{"compound": "Bi2O2Se", "space_group": "I4/mmm, #139", "method": "r2SCAN meta-GGA", "electron effective mass [m0]": 0.19, "observed": "electron mass = 0.17 m_e (tetragonal anti-ThCr2Si2 type, single crystal, in the basal plane, Shubnikov-de Haas)"}
{"compound": "rock-salt SrTe", "space_group": "Fm-3m", "system": "at 2 GPa", "method": "PET-OMAD-S (machine-learned potential)", "cell volume per atom [Å^3/atom]": 34}
{"compound": "Si2GeSn", "space_group": "P-4m2", "system": "-1.5% biaxial strain in the (001) plane", "method": "r2SCAN meta-GGA", "relative change in the (001) interplanar spacing [%]": 1.128}
{"compound": "purple gold (AuAl2)", "method": "DFT (PBEsol)", "stiffness matrix element C44 [GPa]": 53.01, "polycrystalline Poisson's ratio ν (Hill average)": 0.339, "longitudinal acoustic velocity (polycrystalline average) [km/s]": 4.713, "transverse elastic wave velocity in the polycrystal [km/s]": 2.329, "Debye temperature from elastic constants [K]": 297.0, "observed": "Debye temperature = 297 K (CaF2 type, calorimetric, from 1.4-4.2 K heat capacity, low-temperature calorimetry)"}
{"compound": "rock-salt TiB", "method": "DFT-LDA", "N(E) within ~0.2 eV of EF [states/eV per atom]": 0.586, "Fermi velocity averaged over the Fermi surface [10⁵ m/s]": 5.826, "VRH shear modulus G [GPa]": 86.90, "E_Hill [GPa]": 227.1, "stiffness matrix element C11 [GPa]": 464.8, "stiffness matrix element C12 [GPa]": 61.35, "observed": "TiB (Pnma): Young's modulus = 371 GPa"}
{"compound": "AgInSe2", "space_group": "R-3m, #166", "method": "DFT (PBEsol)", "stiffness matrix element C13 [GPa]": 58.73, "stiffness matrix element C33 [GPa]": 99.48, "stiffness matrix element C44 [GPa]": 12.98, "polycrystalline Poisson's ratio ν (Hill average)": 0.380, "longitudinal acoustic velocity (polycrystalline average) [km/s]": 3.712, "transverse elastic wave velocity in the polycrystal [km/s]": 1.634, "observed": "AgInSe2 (I-42d): longitudinal speed of sound = 3.3 km/s (by ultrasonic resonance interference, on a polycrystal), transverse speed of sound = 1.51 km/s (by ultrasonic resonance interference, on a polycrystal)"}
{"compound": "YTi3N4", "space_group": "Pm-3m, #221", "method": "WC", "formation enthalpy [eV per atom]": -1.9}
{"compound": "LaPd2Ga2", "space_group": "I4/mmm, #139", "method": "PET-OMAD-S (machine-learned potential)", "remark": "doubtful: it relaxed to a cell whose proportions differ from the given one's by over 8%", "lowest Γ-point phonon frequency excluding acoustic modes (imaginary reported as negative) [cm-1]": 86.61}